Computed values

compound  space group  system  method  remark  result  lab value
chromium silicon telluride (CrSiTe₃)  -  neutral Si-on-Cr antisite defect (Si_Cr) in a sheet, 30-site supercell  r2SCAN  doubtful: the moment doesn't fit the electron count, so bands are partly filled on this k-mesh  net spin moment of the cell 14.5 μB; largest spin moment on one atom 3.330 μB  -
LiTi₂O₄ spinel  -  -  r2SCAN  -  lattice constant a 8.383 Å  a = 8.391 Å (diffraction)
bismuth tellurochloride (BiTeCl)  P6₃mc  2D sheet, 1 ML  GLLB-SC  -  calculated band gap 3.08 eV  BiTeCl (P63mc): band gap = 0.77 eV (an absorption edge that doping may raise slightly, at 5 K, by infrared transmission, on thin flakes)
ordered Cd₀.₅Zn₀.₅Se  P3m1  -  HSE06@PBE  -  calculated smallest direct gap 1.447 eV  Cd0.5Zn0.5Se (alloy, F-43m): band gap = 2.1 eV (experimental value quoted from Adachi's 2009 compilation)